Calculations on ordered Sn0.5GeSi1.5N4 [No. 166] with N12-SX yield a calculated largest gap near E_F of 3.371 eV and a calculated HOMO-LUMO energy gap ΔE_HL of 3.371 eV.
Calculations on silver on the sodium site (Ag_Na) in RbNaS [No. 129] (1 out of 8) with DD-PBE0 yield a calculated largest gap near E_F of 3.889 eV and a calculated HOMO-LUMO energy gap ΔE_HL of 3.889 eV.
With HSE06, we obtain for phosphorus on the sulfur site (P_S) in ordered ZnS0.25Te0.75 [No. 121] (1 out of 4) a calculated largest gap near E_F of 2.090 eV and a calculated HOMO-LUMO energy gap ΔE_HL of 0.000 eV.
With r²SCAN+D3(BJ), we obtain for Ag substituting for In in CuAu-ordered CuInS2 [P-4m2] (1 in 8) a calculated largest gap near E_F of 0.512 eV and a calculated HOMO-LUMO energy gap ΔE_HL of 0.000 eV. When undoped CuInS2 (chalcopyrite, I-42d) is measured, the band gap is 1.5 eV (298 K).
Calculations on bismuth on the silver site (Bi_Ag) in Ag3NO3Se [No. 161] (1 out of 12) with PBEsol yield a calculated largest gap near E_F of 0.661 eV and a calculated HOMO-LUMO energy gap ΔE_HL of 0.054 eV.
Calculations on titanium on the vanadium site (Ti_V) in CaV2O6 [No. 15] (1 out of 8) with r2SCAN (remark: doubtful) yield a calculated largest gap near E_F of 2.454 eV.
Calculations on a neutral oxygen-site vacancy (V_O) (6-fold site) in Ba3Er2O5Cl2 [No. 139] (24-atom host supercell) with MGGAC yield a calculated largest gap near E_F of 1.136 eV and a calculated HOMO-LUMO energy gap ΔE_HL of 0.809 eV.
Calculations on zinc on the tungsten site (Zn_W) in tetragonal WO3 [No. 130] (1 out of 8) with r2SCAN (remark: doubtful) yield a calculated largest gap near E_F of 1.254 eV. When WO3 (P21/c) is measured, the band gap is 2.8 eV (n-type).
Calculations on a neutral sulfur-on-tellurium antisite defect (S_Te) (site 2 of 3) in ordered InTe0.375Se0.5S0.125 [No. 156] (48-atom host supercell) with HSE06+D3(BJ) yield a calculated largest gap near E_F of 0.838 eV and a calculated HOMO-LUMO energy gap ΔE_HL of 0.838 eV.
Calculations on Fe substituting for Al in AlSb [F-43m] (1 in 27) with PBEsol (remark: doubtful: the moment doesn't fit the electron count, so bands are partly filled on this k-mesh) yield a calculated largest gap near E_F of 0.206 eV and a calculated HOMO-LUMO energy gap ΔE_HL of 0.000 eV. When undoped AlSb (zincblende, F-43m) is measured, the band gap is 1.6 eV (0 K).
Calculations on tellurium on the sulfur site (Te_S) in monazite-type CaSO4 (1 out of 4) with r2SCAN yield a calculated largest gap near E_F of 3.694 eV and a calculated HOMO-LUMO energy gap ΔE_HL of 3.694 eV.
Calculations on tetragonal CsAgCl2 with r²SCAN0 yield a calculated largest gap near E_F of 4.771 eV and a calculated HOMO-LUMO energy gap ΔE_HL of 4.771 eV. As measured, CsAgCl2 (Cmcm) has an optical gap of 4.38 eV (powder, indirect, microcrystals grown with NaCl additive (Na/Ag = 0.5), Tauc plot).
With r2SCAN, we obtain for antimony on the tellurium site (Sb_Te) (site 1 of 4) in CuGa5Te8 [No. 5] (1 out of 24) a calculated largest gap near E_F of 0.495 eV and a calculated HOMO-LUMO energy gap ΔE_HL of 0.000 eV.
Calculations on gadolinium on the scandium site (Gd_Sc) in 2H-ScCuO2 [No. 194] (1 out of 8) with HISS yield a calculated largest gap near E_F of 4.137 eV, a calculated HOMO-LUMO energy gap ΔE_HL of 4.137 eV, a net spin magnetic moment per cell of 7 μB and a highest spin magnetic moment among all atomic sites of 6.843 μB. In the lab, undoped ScCuO2 (phase not stated) shows an optical gap of 3.3 eV.
With mBEEF, we obtain for In4GaAlN6 [No. 143] a calculated largest gap near E_F of 0.812 eV and a calculated HOMO-LUMO energy gap ΔE_HL of 0.812 eV.
With HSE06, we obtain for lead on the aluminum site (Pb_Al) in ordered Ga0.75Al0.25P [No. 24] (1 out of 4) a calculated largest gap near E_F of 1.072 eV and a calculated HOMO-LUMO energy gap ΔE_HL of 0.000 eV.
With PBEsol, we obtain for a neutral oxygen-site vacancy (V_O) (site 1 of 4) in ordered Sn0.25Si0.75O2 [No. 5] (24-atom host supercell) a calculated largest gap near E_F of 3.257 eV and a calculated HOMO-LUMO energy gap ΔE_HL of 3.257 eV.
With r²SCANh, we obtain for antimony on the iridium site (Sb_Ir) in Ca4IrO6 [No. 167] (1 out of 4) a calculated largest gap near E_F of 2.952 eV, a calculated HOMO-LUMO energy gap ΔE_HL of 0.501 eV, a net spin magnetic moment per cell of 2 μB and a highest spin magnetic moment among all atomic sites of 0.925 μB.
With r²SCAN+rVV10, we obtain for boron on the germanium site (B_Ge) in ordered BeGeP0.5As1.5 [No. 5] (1 out of 8) a calculated largest gap near E_F of 0.837 eV and a calculated HOMO-LUMO energy gap ΔE_HL of 0.000 eV.
With HSE06, we obtain for Sr2TeH2 [I4/mmm] a calculated largest gap near E_F of 2.361 eV and a calculated HOMO-LUMO energy gap ΔE_HL of 2.361 eV.
With HSE06, we obtain for Mg substituting for Se in trigonal Se [P3121] (5.56% Mg) a calculated largest gap near E_F of 1.119 eV and a calculated HOMO-LUMO energy gap ΔE_HL of 1.119 eV. When undoped Se (grey (trigonal), P3121) is measured, the band gap is 1.8 eV.
With HSE06, we obtain for a neutral platinum-on-hafnium antisite defect (Pt_Hf) (next to 1 S and 5 Se) in a sheet of Hf2Pt3S7Se3 (30-atom host supercell) a calculated largest gap near E_F of 1.677 eV and a calculated HOMO-LUMO energy gap ΔE_HL of 1.677 eV.
With HSE06, we obtain for cadmium on the aluminum site (Cd_Al) in Sr2AlO3H [No. 107] (1 out of 9) a calculated largest gap near E_F of 5.113 eV and a calculated HOMO-LUMO energy gap ΔE_HL of 0.000 eV.
With LDA, we obtain for Ag substituting for Zn in Be3ZnSe4 [P-43m] (1 in 8) a calculated largest gap near E_F of 2.574 eV and a calculated HOMO-LUMO energy gap ΔE_HL of 0.000 eV.
Calculations on a neutral arsenic-on-phosphorus antisite defect (As_P) (site 2 of 2) in Ga6P4SbAs [No. 21] (48-atom host supercell) with HSE06 yield a calculated largest gap near E_F of 1.522 eV and a calculated HOMO-LUMO energy gap ΔE_HL of 1.522 eV.
Calculations on a neutral calcium-site vacancy (V_Ca) in CaPdO3 [No. 63] (30-atom host supercell) with HSE06 (remark: doubtful: the moment doesn't fit the electron count, so bands are partly filled on this k-mesh) yield a calculated largest gap near E_F of 0.912 eV, a calculated HOMO-LUMO energy gap ΔE_HL of 0.000 eV, a net spin magnetic moment per cell of 1 μB and a highest spin magnetic moment among all atomic sites of 0.417 μB.
Calculations on CsFeF4 [Pbcm] with r²SCANh (remark: not the ground state) yield a calculated largest gap near E_F of 2.993 eV, a calculated HOMO-LUMO energy gap ΔE_HL of 2.993 eV and a highest spin magnetic moment among all atomic sites of 4.213 μB.
Calculations on a neutral indium-site vacancy (V_In) in Ba3InS4Cl [No. 140] (36-atom host supercell) with sX-LDA yield a calculated largest gap near E_F of 1.366 eV, a calculated HOMO-LUMO energy gap ΔE_HL of 1.366 eV, a net spin magnetic moment per cell of 1 μB and a highest spin magnetic moment among all atomic sites of 0.326 μB.
With PBEsol, we obtain for K2TlAsCl6 [No. 146] a calculated largest gap near E_F of 1.976 eV and a calculated HOMO-LUMO energy gap ΔE_HL of 1.976 eV.
With MS-B86bl, we obtain for Pb substituting for V in scheelite-type ScVO4 [I41/a] (1 in 4) a calculated largest gap near E_F of 2.315 eV and a calculated HOMO-LUMO energy gap ΔE_HL of 0.000 eV. Experiment gives undoped ScVO4 (I41/amd) an optical gap of 3.49 eV (77 K, lowest band of the luminescence excitation spectrum).
Calculations on a neutral sulfur-site vacancy (V_S) (site 4 of 5) in ordered Mg0.4Cd0.6S [No. 160] (30-atom host supercell) with HSE06 yield a calculated largest gap near E_F of 2.307 eV and a calculated HOMO-LUMO energy gap ΔE_HL of 2.307 eV.
Calculations on β-ZnMoO4 with HSE06 yield a calculated largest gap near E_F of 3.722 eV and a calculated HOMO-LUMO energy gap ΔE_HL of 3.722 eV. When it is measured, the band gap is 3.17 eV (powder, diffuse reflectance).